Calculated properties

Within r²SCAN+rVV10, gadolinium scandium oxide (space group #156) is found to have a net magnetic moment of 1.40 μB/atom.
Ca₂AuGaO₄ (space group #123) was studied in RPBE, where its volume equals 14.4 Å³/atom.
When unstrained ScN (Fm-3m) is measured, the band gap is 0.9 eV. Within B3LYP, scandium(III) nitride (space group #186) (with the lattice vectors of InN) is found to have a calculated band gap of 4.45 eV.
Measurements on unstrained ZrN (Fm-3m) find a volume of 11.99 Å³/atom (diffraction). Within SevenNet-l3i5 (machine-learned potential), B1 zirconium(III) nitride (uniaxial [001] strain of -0.8%) is found to have a volume of 12.2 Å³/atom.
K₂SeO (space group #186) was studied in DFT-PBE, where its mean electron effective mass equals 0.68 m_e.
Experimentally, unstrained MgO (rock-salt, Fm-3m) has a band gap of 7.8 eV (approximate). wurtzite magnesium monoxide (space group #186) (+3% biaxial strain parallel to (112̄0), zero out-of-plane strain) was studied in vdW-DF, where its calculated band gap equals 3.22 eV.
Within PBE+D3(BJ), K₆O₂BrI (space group #123) is found to have a mean electron effective mass of 0.34 m_e.
monoclinic indium(II) selenide was studied in PET-OMat-S+D3(BJ) (machine-learned potential), where its volume equals 25.2 Å³/atom.
Within PBE+U, GdFe₂Ga₂Al₈ (space group #63) is found to have a net magnetic moment of 0.54 μB/atom.
NbOsO₄ (space group #65) (uniaxial [100] strain of +2%) was studied in SCAN, where its density of states within about 0.2 eV of the Fermi level equals 0.426 states/eV per atom.
Within rev-vdW-DF2, GeBi2Sb2Te7 (space group P3m1) (-3% biaxial strain in the (0001) plane) is found to have a lattice constant a of 4.216 Å, a lattice constant c of 24.62 Å, a density of 7.130 g/cm³, a mean distance to the nearest neighbour of 3.024 Å, a shortest distance from Bi to its first shell of neighbours of 3.048 Å and a longest distance from Bi to its first shell of neighbours of 3.254 Å.
PtAgCu₄ (space group #6) (biaxially strained by +0.5% in the (001) plane) was studied in DFT-PBE, where its density of states within about 0.2 eV of the Fermi level equals 0.289 states/eV per atom.
TiCoSi (space group P-62m) (+1% biaxial strain in the (0001) plane) was studied in SevenNet-0 (machine-learned potential), where its lowest optical phonon at the zone centre (negative if imaginary) equals 102.8 cm⁻¹.
Sn₂PbSi (space group #160) was studied in SevenNet-0 (machine-learned potential) (remark: doubtful: it relaxed to a cell whose proportions differ from the given one's by over 8%), where its lowest optical phonon at the zone centre (negative if imaginary) equals 31.59 cm⁻¹.
IrNi₃Si₄ (space group #6) was studied in PET-OMat-S (machine-learned potential), where its bulk modulus equals 176 GPa.
HfZr₂TiO₈ (space group #8) (biaxially strained by +0.75% in the (010) plane) was studied in PET-OMat-S+D3(BJ) (machine-learned potential), where its energy relative to the unstrained cell equals 1.500 meV/atom and its mean in-plane stress, positive in tension equals 2.326 GPa.